DFT results

Compound; Symmetry; Case; Method; Remark; Result; expt.
alpha-MnTe; P63/mmc; -; DFT (PBE); -; volume 23 Å³/atom; volume = 25.20 Å³/atom (diffraction)
MgSiO3 ilmenite; -; -; DFT (PBEsol); -; electron effective mass 0.39 m_e; -
InAlAsSb; Pmm2, orthorhombic; biaxial ε∥ = +1.2%, (001) plane; DFT (PBE); without LO-TO splitting; highest zone-center phonon 310 cm-1; -
SiS2; P2_1/c, monoclinic; -; r²SCAN+rVV10; -; lowest optical phonon at the zone centre (negative if imaginary) 82.91 cm⁻¹; -
rhombohedral BaTiO3; R3m, rhombohedral; (0001)-plane biaxial strain: +3%, cell clamped out of plane; WC; -; electron effective mass 2.10 m_e; BaTiO3 (P4mm): electron mass = 6.5 m_e (n-type)
LiAs; P4/mmm, tetragonal; -; PET-MAD-S 1.6 (machine-learned potential); -; volume 16 Å³/atom; LiAs (P21/c): volume = 18.01 Å³/atom (diffraction)
MgLaYO4; I4mm, tetragonal; -; DFT-LDA; doubtful; hole mass (harmonic mean over directions) 1.455 m_e; -
CdZn; P-6m2; -; PET-OMAD-S (machine-learned potential); doubtful: it relaxed to a cell whose proportions differ from the given one's by over 8%; lowest optical phonon at the zone centre (negative if imaginary) 89.64 cm⁻¹; -
cubic Na3SbSe4; -; (001)-plane biaxial strain: +2.4%, cell clamped out of plane; DFT (PBE); -; lowest optical phonon at the zone centre (negative if imaginary) 34.84 cm⁻¹; -
HgFe2S4; Fd-3m, cubic; -; DFT (PBEsol); -; "density of states within about 0.4 eV of the Fermi level 0.907 states/eV per atom; spin polarisation near the Fermi level -68.24 %; largest spin moment on one atom 0.911 μB"; -
HfMo2N3; P6_3/mmc, hexagonal; -; SevenNet-l3i5 (machine-learned potential); without LO-TO splitting; highest zone-center phonon 598 cm-1; -
YFeCu; Imma, orthorhombic; biaxial ε∥ = -2%, (001) plane; DFT (PBE); -; magnetic moment 0.4 μB/atom; -